## W3MoSSe7 (P3m1)
PBE+D3(BJ) results
volume: 19.5 Å³/atom

## NiAs-type molybdenum mononitride, uniaxial strain ∥ [0001]: -3%
LAK results
mean density of states in a window of roughly ±0.2 eV centred on EF: 0.444 states/eV per atom
average vF: 7.141 10⁵ m/s

## copper (Cu) (Im-3m)
rSCAN results
remark: doubtful: it includes the strain energy of another functional's geometry
total energy with respect to the I4/mmm structure: 1.13 meV per atom

## Ti2MoRu3 (P4/mmm)
PET-OMAD-S (machine-learned potential) results
enthalpy of formation: -0.42 eV/atom

## indium(II) sulfide (InS) (P-6m2), under biaxial strain of +3% in the (0001) plane
PET-MAD-S 1.6+D3(BJ) (machine-learned potential) results
volume: 27.1 Å³/atom
measured: unstrained InS (Pnnm): volume 23.29 Å³/atom (diffraction)

## In2SeS (Pmn21), +1.6% biaxial strain in the (001) plane
PBE+D3 results
conduction-band effective mass: 0.41 m_e

## Mg4CuGaO6 (P2/m), under an applied pressure of 2 GPa
DFT (PBEsol) results
conduction-band effective mass: 0.57 m_e

## germanium(IV) oxide (GeO2) (I41/amd)
GW (G0W0 from PBEsol) results
calculated minimum direct energy gap: 5.181 eV
measured: GeO2 (rutile, P42/mnm): band gap 4.68 eV (10 K, optical absorption)

## KSrNb2O6 (P4/mmm)
MACE-MPA-0 (machine-learned potential) results
bulk modulus K: 162 GPa

## WMoSi4 (C2/m), -1.5% biaxial strain in the (001) plane
PET-MAD-S 1.6 (machine-learned potential) results
volume: 13.0 Å³/atom

## CaAl2TiO6 (P4/mmm)
rigid-ion Morse (force field) results
volume: 10.0 Å³/atom

## Sc2GaAlO6 (P-6m2), under biaxial strain of -2.4% in the (11-20) plane
DFT (PBEsol) results
mean biaxial stress (tension positive): -7.282 GPa